First-principles data

formula & space group & case & theory & remark & result & experiment \\
\hline
monoclinic Na$_3$GeTe$_3$ & P2$_1$/c & - & HSE06 & - & V/N 32.3 Å³ per atom & - \\
orthorhombic Sn$_2$IF$_3$ & C222$_1$ & - & HSE06 & - & V/N 24.6 Å³ per atom & Sn2IF3 (Cmcm): volume 22.97 Å³/atom (diffraction) \\
tetragonal copper manganese gallium sulfide (CuMnGaS$_3$) & I$\bar{4}$2d & temperature: 300 & r²SCAN & without scattering by spins & largest eigenvalue of κ$_{lat}$ (r2SCAN, phonon BTE, T = 300 K) 7.74 W m⁻¹ K⁻¹; isotope-pure κ$_{ph}$ at T = 300 K, averaged over directions (BTE, r2SCAN) 7.12 W m⁻¹ K⁻¹; phononic thermal conductivity κ$_{ph}$ parallel to the crystallographic a axis at 300 K from the BTE at the r2SCAN level 7.74 W m⁻¹ K⁻¹; r2SCAN lattice thermal conductivity κ$_L$ in the b direction at 300 K from the phonon Boltzmann equation 7.74 W m⁻¹ K⁻¹; phonon thermal conductivity along the c axis at 300 K from r2SCAN Boltzmann transport calculations 5.76 W m⁻¹ K⁻¹ & - \\
tetragonal MnZn$_2$ intermetallic & I4$_1$/amd & - & Meep, on r2SCAN & - & polarization extinction ratio (PER) of the wire grid at 248 nm 27.3 dB; wire-grid transmission for the passed polarisation at 248 nm 47 % & - \\
trigonal ordered Sn$_{0.5}$Si$_{0.5}$O$_2$ & P3$_1$21 & - & r²SCAN & - & heat of formation -2.23 eV atom⁻¹ & - \\
trigonal Hf$_3$OsCu$_2$ intermetallic & P$\bar{3}$m1 & - & r²SCAN & - & shear modulus G 65 GPa; E-modulus 171 GPa & - \\
orthorhombic calcium bismuth tantalum oxide (CaBiTaO$_5$) & Pbca & - & r2SCANh & - & static relative permittivity 24.7 & - \\
LiCa4B3N6 & Im-3m & - & r²SCAN & - & theoretical density 2.65 g/cm³; energy above the convex hull of competing phases -41 meV atom⁻¹; cohesive energy (E$_{coh}$) 5.43 eV atom⁻¹ & density 2.626 g/cm³ (cubic, X-ray density) \\
cubic ordered Hf$_{0.5}$Zr$_{0.5}$Mo$_2$ & F$\bar{4}$3m & - & r²SCAN & - & V/N 18.1 Å³ per atom & - \\
Hf$_2$AlN MAX phase & P6$_3$/mmc & - & r²SCAN & - & Λ$_{50}$ at 300 K (phonon BTE, r2SCAN) 77.2 nm; τ$_{4ph}$⁻¹/τ$_{tot}$⁻¹ for heat-carrying modes (r2SCAN-BTE, T = 300 K) 6.9 %; increase in κ$_L$ from natural abundance to isotopically pure at 300 K in r2SCAN 4.02 % & - \\
hexagonal strontium gallium oxide (SrGa$_2$O$_4$) & P6$_3$ & (10$\bar{1}$0) surface & r²SCAN & - & E$_{surf}$ 1.31 J/m^2 & - \\
Ta2NbAu2 & I4/mmm & - & r²SCAN & - & bulk modulus 203 GPa & - \\
orthorhombic MgAg$_5$ intermetallic & Cmmm & - & r²SCAN & - & theoretical density 8.98 g/cm³; energy above the convex hull of competing phases 1 meV atom⁻¹; cohesive energy (E$_{coh}$) 2.76 eV atom⁻¹; Fermi-level density of states 0.27 per eV per atom & - \\
gamma-LiAlO$_2$ & - & (210) surface & r²SCAN & - & E$_{surf}$ 1.66 J/m^2 & - \\
tetragonal ordered HgSe$_{0.5}$S$_{0.5}$ & I$\bar{4}$2d & - & r²SCAN & - & V/N 27.8 Å³ per atom & - \\
tetragonal LaZrPd$_6$ intermetallic & P4/mmm & - & r²SCAN & - & net magnetization 0.00 μ_B/atom & - \\